Calculated properties

## α-Zr (space group P63/mmc)
r2SCAN results
volume: 23.4 Å³ per atom
measured: volume 23.28 Å³/atom (diffraction)

## GeC (germanium carbide) (space group R-3m, no. 166), +2.4% uniaxial strain along [0001]
GFN1-xTB (tight binding) results
hole mass (harmonic mean over directions): 0.226 m_e
energy relative to the unstrained cell: 7.255 meV/atom
uniaxial stress, positive in tension: 7.266 GPa

## GaAl2P2As (space group I-4m2, no. 119)
PBEsol results
hole mass (harmonic mean over directions): 0.257 m_e
shear modulus (Hill average): 45.39 GPa
Young's modulus (Hill average): 114.7 GPa
elastic constant C11: 150.8 GPa
elastic constant C12: 31.81 GPa

## w-aluminium nitride
PBEsol results
bulk modulus: 202 GPa
measured: bulk modulus 210 GPa (wurtzite, 300 K)

## zinc-blende InP (space group F-43m), -1.2% uniaxial strain along [111]
GW (G0W0@PBE) results
calculated band gap: 1.14 eV
measured: unstrained InP (zincblende, F-43m): band gap 1.41 eV (0 K)

## L12 scandium trialuminide
PBEsol results
formation energy: -0.48 eV per atom
measured: formation enthalpy -174 kJ/mol (L12 ordered cubic, 300 K)

## HfZr2CN2 (space group P3m1, no. 156)
PET-MAD-S 1.6 (machine-learned potential) results
lowest optical phonon at the zone centre (negative if imaginary): 114.5 cm⁻¹

## CsCl-type LiAg (space group Pm-3m)
LAK results
volume: 17.2 Å³ per atom
measured: volume 15.90 Å³/atom (diffraction)

## zinc-blende boron antimonide
PBEsol results
remark: without LO-TO splitting
highest zone-center phonon: 599 cm⁻¹

## B1 hafnium(III) nitride, +2% uniaxial strain along [001]
PBEsol results
volume: 11.6 Å³ per atom
measured: unstrained HfN (Fm-3m): volume 11.53 Å³/atom (diffraction)

## B2 MgRh
PBE results
remark: doubtful
density of states within about 0.2 eV of the Fermi level: 0.643 states/eV per atom
mean Fermi velocity: 5.713 10⁵ m/s

## CdAlInSe4 (space group I-4)
PBEsol results
elastic constant C33: 48.48 GPa
elastic constant C44: 25.26 GPa
highest zone-centre vibration of the computed cell: 365.0 cm⁻¹
energy of mixing from CdAl2Se4 and CdIn2Se4 in the I-4 structure: -1.454 meV/atom
Poisson's ratio (Hill average): 0.266
longitudinal speed of sound in a polycrystal: 3.358 km/s